Calculated properties

Zr4O5N2 (P1) by DFT (r2SCAN) -> calculated VBM–CBM gap 2.6 eV
TlNbSe3 (P21/c) by hybrid DFT (HSE06) -> calculated VBM–CBM gap 0.7 eV
Al6Sb4O15 (P3) by DFT (r2SCAN) -> calculated VBM–CBM gap 3.5 eV
Mg4FeRh5 (P4/mmm) by DFT (r2SCAN) -> calculated VBM–CBM gap 0.0 eV
As2TeS2 (P21/c) by hybrid DFT (HSE06) -> calculated VBM–CBM gap 2.0 eV
HgI (mercury(I) iodide) (P63/mmc) by HSE06+D3 -> calculated VBM–CBM gap 1.7 eV [expt.: HgI (I4/mmm): band gap = 2.37 eV (at 300 K, by optical absorption, on a single crystal)]
ZrMo2O8 (zirconium molybdate) (P-3m1) by hybrid DFT (HSE06) -> calculated VBM–CBM gap 4.6 eV
Zn4SnS6 (C222) by DFT (r2SCAN) -> calculated VBM–CBM gap 2.0 eV
Na2Si2O5 (sodium disilicate) (I41) by hybrid DFT (HSE06) -> calculated VBM–CBM gap 6.1 eV
Cd5Zn19O24 (Pmm2) by hybrid DFT (HSE06) -> calculated VBM–CBM gap 1.8 eV
LiInTe2 (Pna21) by hybrid DFT (HSE06) -> calculated VBM–CBM gap 2.4 eV [expt.: LiInTe2 (chalcopyrite, I-42d): band gap = 1.46 eV]
Sb2S5 (diantimony pentasulfide) (P21) by hybrid DFT (HSE06) -> calculated VBM–CBM gap 2.3 eV